DFT results

Zr2TiMoC4 in R3m by DFT-r2SCAN => N(E) within ~0.4 eV of EF 0.259 states/eV per atom
AgAs₄Cu₇Sr₂ in Cc, far configuration by DFT-r2SCAN => N(E) within ~0.4 eV of EF 0.218 states/eV per atom, defect–defect interaction energy (negative if attractive) 0.036 eV
hP6-tungsten diboride, S_B, 1/16 substitution by AM05 => N(E) within ~0.4 eV of EF 0.241 states/eV per atom
L12 Cu₃Pd in Pm3̄m, Sc_Pd, 1/8 substitution by DFT-PBEsol => N(E) within ~0.4 eV of EF 0.373 states/eV per atom
AsMnPdPt₄ in P4/mmm, Pt_Pd×, 28-atom supercell by r²SCAN-L => N(E) within ~0.4 eV of EF 0.418 states/eV per atom, spin polarisation near the Fermi level 26.92 %, net spin magnetisation per cell 18.41 μB, maximum spin magnetic moment on a single atom 4.063 μB
Al₃Ru₂ in I4/mmm, Cu_Al (next to 6 Al and 8 Ru), 1/15 substitution by mBEEF => N(E) within ~0.4 eV of EF 0.320 states/eV per atom
InIr₂U₂ in P4/mbm, Sn_In, 1/6 substitution by DFT-PBEsol => N(E) within ~0.4 eV of EF 2.218 states/eV per atom, spin polarisation near the Fermi level 26.80 %, net spin magnetisation per cell 6.114 μB, maximum spin magnetic moment on a single atom 0.534 μB
L12 trinickel aluminide, Fe_Al, 25% Fe-doped by DFT (LDA) => N(E) within ~0.4 eV of EF 0.970 states/eV per atom, spin polarisation near the Fermi level -19.96 %, net spin magnetisation per cell 6.519 μB, maximum spin magnetic moment on a single atom 2.732 μB
Al₄RhRu₃ in P4/mmm, Zn_Al (next to 4 Rh and 4 Ru), 1/16 substitution by rVV10 => N(E) within ~0.4 eV of EF 0.652 states/eV per atom
CoFeGaHf in F4̄3m, Sn_Ga, 1/8 substitution by SCAN+rVV10 => N(E) within ~0.4 eV of EF 0.578 states/eV per atom
ZrTa3C4 in I4/mmm, neutral Zr vacancy, 32-atom cell by r²SCAN+D3(BJ)-ATM+SOC => N(E) within ~0.4 eV of EF 0.232 states/eV per atom
AlCTi₃ in Pm3̄m by DFT-HSE06 => N(E) within ~0.4 eV of EF 0.448 states/eV per atom, Voigt–Reuss–Hill shear modulus 118.5 GPa, VRH Young's modulus 288.9 GPa, elastic stiffness coefficient c11 362.7 GPa, elastic stiffness coefficient c12 75.59 GPa, elastic stiffness coefficient c44 104.2 GPa [experiment: shear modulus 83.4 GPa (powder), Young's modulus 208.9 GPa (powder)]
La2AgSi3 in Fmmm, neutral Ag-on-Si antisite (site 2 of 2), 24-atom cell by DFT (LDA) => N(E) within ~0.4 eV of EF 0.484 states/eV per atom
Co₆Cu₅Ni in Pm, Fe_Co (site 3 of 6), 1/12 substitution by DFT-r2SCAN => N(E) within ~0.4 eV of EF 0.690 states/eV per atom, spin polarisation near the Fermi level -58.70 %, net spin magnetisation per cell 24.63 μB, maximum spin magnetic moment on a single atom 3.023 μB
Ca₃Ge₂In₃Ir in P31m by AM05 => N(E) within ~0.4 eV of EF 0.519 states/eV per atom
Cl₆Li₂Os in R3̄ by DFT-r2SCAN (remark: doubtful: the run may have ended in a false, metastable or unconverged electronic or spin state) => N(E) within ~0.4 eV of EF 0.344 states/eV per atom
Ir₃Ru in Pm3̄m, Cu_Ir, 1/24 substitution by HSEsol => N(E) within ~0.4 eV of EF 0.658 states/eV per atom
Hf₆PdSb in Pm3̄ by DFT (LDA) => N(E) within ~0.4 eV of EF 0.877 states/eV per atom
Ir₁₂Ti₁₂YZr₁₁ in Cm by vdW-DF2 => N(E) within ~0.4 eV of EF 0.838 states/eV per atom
C₂GaSnZr₄ in P6̄m2 by HISS => N(E) within ~0.4 eV of EF 0.252 states/eV per atom
Ba₃Si₄Zn₄ in C2/m, Cd_Zn (4-fold site), 1/12 substitution by DFT-r2SCAN => N(E) within ~0.4 eV of EF 0.292 states/eV per atom
V2Te in P4/nmm, P substituting for Te, 1 in 8 by r²SCAN+SOC => N(E) within ~0.4 eV of EF 0.776 states/eV per atom
Al₈MgNi₄ in C2/m by HSEsol => N(E) within ~0.4 eV of EF 0.253 states/eV per atom
La5Ag4Al in P4/mmm, Si substituting for Al, 1 in 4 by DFT-r2SCAN => N(E) within ~0.4 eV of EF 0.900 states/eV per atom